{"formula": "Ca4PtO6", "sg": "R-3c", "case": "(11-20) face", "xc": "r2SCAN", "ionization energy [eV]": 3.96}
{"formula": "La10S19", "sg": "P42/n", "xc": "r²SCAN+rVV10", "formation energy [eV/atom]": -2.25}
{"formula": "Tc3Fe13", "sg": "Amm2", "case": "(031) face", "xc": "r2SCAN", "surface energy [J/m2]": 2.75}
{"formula": "Li2Ba4Cd3P6", "sg": "Cmcm", "xc": "r2SCAN", "electronic permittivity by r2SCAN": 9.44}
{"formula": "Ti2TcOs", "sg": "Fm-3m", "xc": "r²SCAN+rVV10", "bulk modulus [GPa]": 245}
{"formula": "Sr3As4", "sg": "Fdd2", "observed": "volume 28.30 Å³/atom (diffraction)", "xc": "r²SCAN+rVV10", "volume [Å³/atom]": 28.3}
{"formula": "Ta2ReB2", "sg": "P4/mbm", "case": "(201) face", "xc": "RPBE", "adsorption energy of H by RPBE [eV]": -0.86}
{"formula": "CaReN3", "sg": "C2/c", "xc": "HSE06", "volume [Å³/atom]": 15.7}
{"formula": "Ca8La8Mn7Fe8ZrO48", "sg": "P1", "xc": "HSE06", "volume [Å³/atom]": 11.4}
{"formula": "TiSe5", "sg": "Cmcm", "xc": "r²SCAN+rVV10", "shear modulus [GPa]": 16, "Young's modulus [GPa]": 42}
{"formula": "CuSbSe", "sg": "Pmn21", "xc": "r2SCAN", "bulk modulus [GPa]": 73}
{"formula": "La2Te2S", "sg": "Pnma", "xc": "r²SCAN+rVV10", "bulk modulus [GPa]": 47}